Compound & Space group & Method & Result & experiment \\
\hline
cubic SrF2 & Fm-3m & BLYP & ε_inf 2.18 & electronic permittivity = 2.08 (fluorite) \\
gallium tribromide & P21/c & r2SCAN0 & unit-cell parameter a 9.015 angstrom; b 5.794 angstrom; lattice constant c 11.242 angstrom; crystallographic angle β 107.96 degrees & - \\
hexagonal Laves phase TaFe2 & - & PBE0 & E_f -0.02 eV/atom & formation enthalpy = -13.8 kcal/mol (298 K) \\
ytterbium phosphide & Fm-3m & r2SCAN+rVV10 & unit-cell parameter a 5.581 angstrom & a = 5.554 Å (NaCl type) \\
C15 LuFe2 & Fd-3m & PBEsol & E_f -0.15 eV/atom & - \\
defect chalcopyrite HgGa2Se4 & I-4 & revTPSS & calculated band gap Eg 1.10 eV & band gap = 1.93 eV (a direct gap, at an unstated temperature) \\
CeRh3 & Pm-3m & r2SCAN-L & volume per atom 16.8 Å³ per atom & volume = 16.28 Å³/atom (diffraction) \\
LiGaO2 & Pna21 & SCAN & elastic tensor component C44 52.7 GPa; elastic tensor component C66 54.8 GPa & - \\
ytterbium hexaboride & Pm-3m & optB88-vdW & unit-cell parameter a 4.116 angstrom & a = 4.13 Å (D2_1 (CaB6 type)) \\
wurtzite beryllium oxide & P63mc & r2SCAN0 & static dielectric constant ε0 6.7 & static permittivity = 6.6 (microwave) \\
beta-gallium nitride & - & r2SCAN0 & volume per atom 11.2 Å³ per atom & GaN (P63mc): volume = 11.52 Å³/atom (diffraction) \\
ZrSnS3 & Pnma & vdW-DF3-opt2 & unit-cell parameter a 9.211 angstrom; b 3.723 angstrom; lattice constant c 13.735 angstrom & a = 9.188, b = 3.717, c = 13.839 Å (diffraction, on the paper's own axes) \\